{"compound": "Sr4Te3", "space_group": "Pm-3m, No. 221", "method": "r²SCAN", "calculated least direct gap [eV]": 0.61, "calculated band gap with spin-orbit coupling [eV]": 0.05}
{"compound": "Ga2Ba4O7", "space_group": "P2_1/c, No. 14", "method": "HSE06", "calculated least direct gap [eV]": 4.97, "density [g/cm³]": 5.76, "energy above competing phases [meV/atom]": -29}
{"compound": "La2PbS4", "space_group": "I-42d, No. 122", "method": "HSE06", "calculated least direct gap [eV]": 3.07}
{"compound": "Mg2BaO3", "space_group": "P-3m1, No. 164", "method": "HSE06", "calculated least direct gap [eV]": 3.13, "calculated band gap with spin-orbit coupling [eV]": 2.79}
{"compound": "CuIn5S8", "space_group": "F-43m", "method": "HSE06", "calculated least direct gap [eV]": 1.17, "observed": "CuIn5S8 (alloy, Fd-3m): smallest direct gap 1.62 eV (300 K, photoresponse edge of a surface barrier)"}
{"compound": "scheelite-type MoBaO4", "space_group": "I4_1/a, No. 88", "method": "r2SCANh", "calculated least direct gap [eV]": 5.44, "density [g/cm³]": 4.93, "energy above competing phases [meV/atom]": -119, "observed": "optical gap 4.5 eV (scheelite, powder, ball-milled 5 h at 500 rpm, crystallite size 24 nm, UV-Vis absorption), density 4.975 g/cm³ (scheelite)"}
{"compound": "CdMgSe2", "space_group": "P-4m2, No. 115", "method": "HSE06", "calculated least direct gap [eV]": 2.50, "calculated band gap with spin-orbit coupling [eV]": 2.37}
{"compound": "Ga5La3GeO14", "space_group": "P3, No. 143", "method": "r²SCAN", "calculated least direct gap [eV]": 4.23}
{"compound": "Os2Si3", "space_group": "Pbcn, No. 60", "method": "HSE06", "calculated least direct gap [eV]": 1.43, "calculated band gap with spin-orbit coupling [eV]": 1.34, "observed": "band gap 2.3 eV (direct, approximate), band gap 2.3 eV (orthorhombic)"}
{"compound": "YLuO3", "space_group": "P6_3/mmc, No. 194", "method": "HSE06", "calculated least direct gap [eV]": 4.81}
{"compound": "CuInVO5", "space_group": "P21/c", "method": "r2SCAN+U", "calculated least direct gap [eV]": 2.05, "calculated band gap with spin-orbit coupling [eV]": 2.05}
{"compound": "SrHfO3", "space_group": "Pnma", "method": "HSE06", "calculated least direct gap [eV]": 5.87, "calculated band gap with spin-orbit coupling [eV]": 5.76, "observed": "SrHfO3 (Pnma): band gap 6.1 eV (film, spectroscopic ellipsometry)"}
{"compound": "Ga2BaSiS6", "space_group": "P1, No. 1", "method": "HSE06", "calculated least direct gap [eV]": 4.03, "density [g/cm³]": 3.52, "energy above competing phases [meV/atom]": 5, "observed": "Ga2BaSiS6 (alloy, R3): band gap 3.75 eV; Ga2BaSiS6 (trigonal, R3): density 3.622 g/cm³ (calculated from lattice parameters, X-ray)"}
{"compound": "InO2H", "space_group": "Pmn2_1, No. 31", "method": "HSE06+D3", "calculated least direct gap [eV]": 3.71, "calculated band gap with spin-orbit coupling [eV]": 3.71, "density [g/cm³]": 6.26, "energy above competing phases [meV/atom]": -4, "observed": "optical gap 3.7 eV (at an unstated temperature, by diffuse reflectance, on a powder), density 6.25 g/cm³ (X-ray density)"}
{"compound": "Bi2ScS4Br", "space_group": "P21/m", "method": "HSE06", "calculated least direct gap [eV]": 2.65}
{"compound": "scheelite ZrGeO4", "method": "PBE0", "calculated least direct gap [eV]": 6.74, "calculated band gap with spin-orbit coupling [eV]": 6.58, "density [g/cm³]": 6.07, "energy above competing phases [meV/atom]": -16}